{"formula": "LuMoO4(OH)", "sg": "P2_12_12_1", "xc": "DFT-r2SCAN", "volume [Å³/atom]": 14.6}
{"formula": "Hf2AlC MAX phase", "sg": "P6_3/mmc", "xc": "DFT-r2SCAN", "volume [Å³/atom]": 16.5}
{"formula": "CoGeTe", "sg": "P2_1/c", "xc": "DFT-PBE", "volume [Å³/atom]": 18.3}
{"formula": "SiO2N", "sg": "Imma", "xc": "DFT-r2SCAN", "volume [Å³/atom]": 14.2}
{"formula": "NbFe2Co4Al", "sg": "P4/mmm", "xc": "DFT-r2SCAN", "volume [Å³/atom]": 12.3}
{"formula": "hübnerite (manganese(II) tungstate)", "xc": "DFT-r2SCAN", "volume [Å³/atom]": 11.4, "experimental value": "volume 11.53 Å³/atom (diffraction)"}
{"formula": "TiRh7", "sg": "Fm-3m", "xc": "DFT-PBE", "volume [Å³/atom]": 14.1}
{"formula": "AgCd2GaTe4", "sg": "I-42m", "xc": "DFT-HSE06", "volume [Å³/atom]": 33.1}